{"formula": "Ru3PtNi2", "sg": "P3m1, no. 156", "xc": "PET-OMat-S (machine-learned potential)", "volume [Å³ per atom]": 13.3}
{"formula": "Ba2LaTaS6", "sg": "R-3, no. 148", "xc": "DFT-HSE06", "volume [Å³ per atom]": 27.1}
{"formula": "TiIr", "sg": "Cmmm, no. 65", "xc": "PET-OMat-S (machine-learned potential)", "volume [Å³ per atom]": 15.1, "experiment": "TiIr (P4/mmm): volume = 15.21 Å³/atom (diffraction)"}
{"formula": "ordered Ta1.5Nb1.5Ru", "sg": "I4mm, no. 107", "xc": "DFT-r2SCAN", "volume [Å³ per atom]": 16.8}
{"formula": "MgInAlO4", "sg": "Imma", "xc": "PET-MAD-S 1.6 (machine-learned potential)", "volume [Å³ per atom]": 11.1}
{"formula": "beta-LiAl", "sg": "Fd-3m, no. 227", "xc": "rev-vdW-DF2", "volume [Å³ per atom]": 16.1}
{"formula": "Sr3Ca2Bi2O2", "sg": "P-4m2", "xc": "DFT-HSE06", "volume [Å³ per atom]": 27.0}
{"formula": "Ag2PbCl4", "sg": "C2/m, no. 12", "xc": "DFT-r2SCAN", "volume [Å³ per atom]": 27.6}
{"formula": "CaCuGaAl2", "sg": "I4mm, no. 107", "xc": "MS2", "volume [Å³ per atom]": 18.5}
{"formula": "ordered Sr0.5Ca0.5O2", "sg": "P2/c, no. 13", "xc": "r2SCAN+D4", "volume [Å³ per atom]": 13.7}
{"formula": "ZrGe", "sg": "F-43m, no. 216", "xc": "DFT-PBEsol", "volume [Å³ per atom]": 27.8}
{"formula": "Mg2CoZn2In", "sg": "C2/m", "xc": "PET-OMat-S (machine-learned potential)", "volume [Å³ per atom]": 17.1}
{"formula": "InAl3N2As2", "sg": "P3m1, no. 156", "case": "at 20 GPa", "xc": "DFT-HSE06", "volume [Å³ per atom]": 15.1}
{"formula": "Au2In7Sn", "sg": "P1, no. 1", "xc": "PET-OMat-S (machine-learned potential)", "volume [Å³ per atom]": 26.0}
{"formula": "ordered ZnSe0.5S0.5", "sg": "P-4m2, no. 115", "case": "m/n superlattice, m = 1, n = 1", "xc": "DFT-PBEsol", "volume [Å³ per atom]": 20.7}
{"formula": "BaAg2SiS2Te2", "sg": "C2, no. 5", "case": "(001) biaxial strain, ε = +1.6%", "xc": "DFT-PBEsol", "volume [Å³ per atom]": 26.6}
{"formula": "BeCdGe2As4", "sg": "I-4, no. 82", "case": "uniaxial strain ∥ [001]: -1%", "xc": "DFT-HSE06", "volume [Å³ per atom]": 22.3}
{"formula": "ordered Mo0.25W0.75O3", "sg": "P1, no. 1", "xc": "DFT-r2SCAN", "volume [Å³ per atom]": 13.2}
{"formula": "YOBr", "sg": "P4/nmm, no. 129", "xc": "DFT-HSE06", "remark": "doubtful: it relaxed to a cell whose proportions differ from the given one's by over 8%", "volume [Å³ per atom]": 22.4}
{"formula": "4H-SiC", "case": "(10-10) biaxial strain, ε = +1.5%", "xc": "GFN1-xTB (tight binding)", "volume [Å³ per atom]": 11.6, "experiment": "unstrained SiC (R3m): volume = 10.33 Å³/atom (diffraction)"}
{"formula": "GeSnS2Te2", "sg": "P3m1, no. 156", "xc": "HSE06+D3(BJ)", "volume [Å³ per atom]": 24.2}
{"formula": "PSeCl", "sg": "P3m1, no. 156", "xc": "PBEsol+D3", "volume [Å³ per atom]": 21.5}
{"formula": "Pb4SSeTe2", "sg": "Pm, no. 6", "xc": "rVV10", "volume [Å³ per atom]": 33.3}
{"formula": "V4Au", "sg": "I4/m", "xc": "DFT (LDA)", "volume [Å³ per atom]": 13.3}